First-principles data

According to EAM (force field), Ni2Fe2Co2Pd (Cm) (R3m order with 25% unlike pairs) has a volume of 11.8 Å³/atom. At the PET-OMat-S+D3(BJ) (machine-learned potential) level, LiY2RuO6 (C2/m) shows a volume of 11.3 Å³/atom. According to PET-MAD-S 1.6 (machine-learned potential), Hg2PoTe (P4/mmm) has a volume of 29.3 Å³/atom. At the GGA-PBEsol level, tetragonal Ba2SrFeS6 (I4/m) shows a volume of 24.3 Å³/atom. At the SevenNet-0 (machine-learned potential) level, rhombohedral Sc3VIr4 (R-3m) shows a volume of 16.1 Å³/atom. At the MACE-MPA-0 (machine-learned potential) level, L12 TiPd3 (-2.4% strain applied along the [111] axis) shows a volume of 15.0 Å³/atom. When unstrained TiPd3 (Pm-3m) is measured, the volume is 13.94 Å³/atom (diffraction). According to SOGGA11, tetragonal Sn3Ge3Se5Te (P4mm) (-1.6% biaxial strain parallel to (001)) has a volume of 23.3 Å³/atom. At the r2SCAN+D3(BJ)-ATM+SOC level, tetragonal K2TaAlO6 (I4/mmm) shows a volume of 11.8 Å³/atom.